Simulation summary

[MACE-MPA-0 (machine-learned potential)] trigonal TiSiC2 (P3m1), -1% [0001] uniaxial strain: strain energy Es = 0.886 meV/atom, applied uniaxial stress (σ > 0 for tension) = -2.356 GPa
[MACE-MPA-0 (machine-learned potential)] trigonal AlInSb2 (P3m1): E_form = 0.0 eV/atom
[GGA-PBE] greenockite (CdS) (remark: without LO-TO splitting): top zone-centre optical mode = 280 cm^-1 [experiment: CdS (F-43m): highest zone-centre phonon = 246 cm⁻¹ (film, 4.1 nm, 100 K, in situ resonant Raman)]
[GGA-PBEsol] NbWO5 (Amm2): E_form = -2.4 eV/atom
[GGA-PBE] tetragonal RuCoPdSi6 (I4mm), (110)-plane biaxial strain: +1.2%: ε⊥ (normal to the (110) plane) = -1.644 %
[DFT-LDA] monoclinic HfSnO4 (P21/m), P21/m chemical order, 40% hetero-pairs: cell parameter a = 5.842 angstrom, lattice parameter b = 3.422 angstrom, lattice parameter c = 7.127 angstrom, ρ = 8.985 g/cm3, average nearest-neighbor distance ⟨dNN⟩ = 2.040 angstrom, β angle of the conventional unit cell = 110.5 °
[GGA-PBE] orthorhombic W3Mo2 (Fmmm), (001)-plane biaxial strain: -1%: N(E) within ~0.2 eV of EF = 0.542 states/eV per atom, half-trace of the in-plane stress tensor (compression negative) = -5.382 GPa
[GGA-PBE] cubic CsO4Cl (F-43m), (111)-plane biaxial strain: +2.4%: strain energy Es = 0.591 meV/atom, half-trace of the in-plane stress tensor (compression negative) = 0.325 GPa
[PET-OMat-S (machine-learned potential)] hexagonal Mn2Mo (P63/mmc): mean atomic volume = 12 Å³ per atom
[GGA-PBEsol] rhombohedral Co4GeSi3 (R3) (remark: doubtful: it includes the strain energy of another functional's geometry): E_form = -0.6 eV/atom
[DFT-LDA] cubic Sn5Si3 (P-43m): E_form = 0.1 eV/atom
[HSE06@PBE] trigonal In2Ga3AlN6 (P3m1): computed band gap = 1.5 eV
[PET-OMat-S (machine-learned potential)] monoclinic Ga3AlAs3Bi (Pm): E_form = -0.2 eV/atom
[rev-vdW-DF2] trigonal Ge2SbGaTe5 (P3m1), (0001)-plane biaxial strain: +1%, cell clamped out of plane: strain energy Es = 1.574 meV/atom, half-trace of the in-plane stress tensor (compression negative) = 0.958 GPa
[rSCAN] cubic Ag3SbO4 (P-43n) (remark: doubtful: it includes the strain energy of another functional's geometry): E_form = -0.7 eV/atom
[r²SCAN] monoclinic Ga2AlAs3 (Cm): computed band gap = 1.3 eV